Al2AsSb (No. 160) / HSE06@PBE / calculated E_gap 0.96 eV
vacancy-ordered double perovskite cesium hexabromostannate(111) surface (No. 225), 18.7 Å thick / PBE+D3 / EA 4.67 eV
Au2CuSn3 (No. 167) / DFT (PBEsol) / B_0 91 GPa
fcc nickel(001) surface, 5.2 Å thick / WC (remark: doubtful: it includes the strain energy of another functional's geometry) / E_surf 2.62 J/m^2 [experiment: Ni (Fm-3m): mean surface energy = 2.28 J/m² (solid-vapor surface)]
MoSeTe (P63mc), sheet, 1 layer / PET-OMAD-S+D3(BJ) (machine-learned potential) / cleavage energy 1.01 J/m^2
Li2FCl (P3m1), (11-20) surface, 10.7 Å film / optB88-vdW / EA 2.00 eV
Hf3Zr2N5 (No. 12) / DFT-LDA (remark: doubtful: it includes the strain energy of another functional's geometry) / E_form -2.15 eV atom⁻¹
titanium dioxide(B), (001) surface plane, 12.5 Å thick / DFT (PBEsol) / ionization energy 6.96 eV [experiment: TiO2 (P42/mnm): ionisation energy = 7.57 eV (single crystal, (001) face, UPS work function plus XPS valence-band edge)]
BaPb3(0001) surface (No. 166), 5.7 Å thick / r2SCAN meta-GGA / electronic DOS in a window of about ±0.2 eV centered on the Fermi energy 0.425 states/eV per atom
orthorhombic tantalum(V) nitride(001) surface, 10.2 Å thick / optB88-vdW / ionization energy 4.81 eV [experiment: Ta3N5 (orthorhombic, Cmcm): ionisation energy = 6.2 eV (nanostructure, UPS)]
SnGe2SiO8 (No. 12), neutral O-site vacancy (next to 2 Ge and 1 Sn), 36-atom supercell, referenced to the pure elements / DFT (PBE) (remark: doubtful: it includes the strain energy of another functional's geometry) / E_form 2.96 eV
TiGeO4(100) surface (No. 65), 9.6 Å thick / HSE06 hybrid DFT / calculated direct gap E_g,dir 2.672 eV
InGaTe2 (No. 156), Br incorporated on the Te sublattice (site 5 of 6), 16.7% Br substitution / r2SCAN+D3(BJ) / avg. dopant–NN distance (3 neighbors) 2.968 Å / relative change in mean atomic volume -3.098 %
Ba4BiP (No. 63) / MACE-MPA-0 (machine-learned potential) / E_form -0.72 eV atom⁻¹
CdNiO2(11-20) surface (No. 156), 9.8 Å thick / DFT-LDA / WF 4.84 eV
titanium monoselenide (TiSe) (No. 62), Sn incorporated on the Ti sublattice, 25% Sn substitution / DFT (PBEsol) / cell parameter a 6.800 Å / cell length b 3.413 Å / cell length c 6.531 Å / avg. dopant–NN distance (8 neighbors) 2.978 Å / relative change in mean atomic volume 12.50 %
Mo4S3Te5 (No. 156), neutral H interstitial, 36-atom supercell, referenced to the pure elements / rev-vdW-DF2 / E_form 0.42 eV
Cd5HgSe3Te3 (No. 8) / Stillinger-Weber (force field) / volume 30.8 Å3/atom
sodium yttrium chloride (Na3YCl6) (No. 148), (11-20) surface plane, 3.5 Å thick / DFT (PBE) / ionization energy 6.50 eV
V3MoO6 (No. 146) / DFT (PBEsol) / net spin moment 0.31 μB per atom
BaPb(100) surface (No. 63), 10.6 Å thick / DFT (PBE) / electronic DOS in a window of about ±0.2 eV centered on the Fermi energy 0.928 states/eV per atom
VCo2NiSi2 (Pmn21) / MACE-MPA-0 (machine-learned potential) (remark: without LO-TO splitting) / highest phonon wavenumber at q = 0 (without LO–TO splitting) 388 cm⁻¹
Si5Ge3Sn2 (R3m), Sb substituting for Sn (next to 4 Si), 25% Sb / r2SCAN meta-GGA / cell parameter a 4.044 Å / cell length c 50.20 Å / avg. dopant–NN distance (4 neighbors) 2.621 Å / relative change in mean atomic volume 0.261 %
α-tin monosulfide (No. 62), 2D sheet, 1L / rVV10 / EA 3.24 eV [experiment: SnS (Pnma): electron affinity = 3.65 eV (single crystal, 300 K, XPS and IPES)]
Pt2GeSi (No. 99), neutral Pt-on-Ge antisite, 32-atom supercell, referenced to the pure elements / RPBE (remark: doubtful: it includes the strain energy of another functional's geometry) / E_form 0.61 eV
Pb2SSe(110) surface (No. 123), 6.0 Å thick / DFT (PBEsol) / E_surf 0.19 J/m^2
rhodium ditelluride (RhTe2) (No. 58), (100) surface plane, 5.4 Å thick / DFT (PBE) (remark: doubtful: it includes the strain energy of another functional's geometry) / E_surf 0.85 J/m^2
InScCdO4 (No. 160) / DFT (PBEsol) / cell parameter a 3.448 Å / cell length c 27.78 Å
TaNb3AsP3(010) surface (No. 8), 6.7 Å thick / DFT (PBE) / electronic DOS in a window of about ±0.2 eV centered on the Fermi energy 0.607 states/eV per atom
wurtzite zinc oxide(10-10) surface (No. 186), 11.4 Å thick / DFT-LDA (remark: doubtful: it includes the strain energy of another functional's geometry) / E_surf 1.05 J/m^2
MoRh (No. 166), -1% biaxial epitaxial strain on (0001), i.e. {111} referred to the cubic parent cell / DFT (PBEsol) / cell parameter a 2.694 Å / cell length c 13.51 Å
Ag3In2BiO6 (No. 12) / DFT (PBEsol) / cell parameter a 5.876 Å / cell length b 10.18 Å / cell length c 6.594 Å / crystal density 7.568 g/cc / mean nearest-neighbour distance 2.104 Å / angle β between the conventional lattice vectors a and c 107.4 °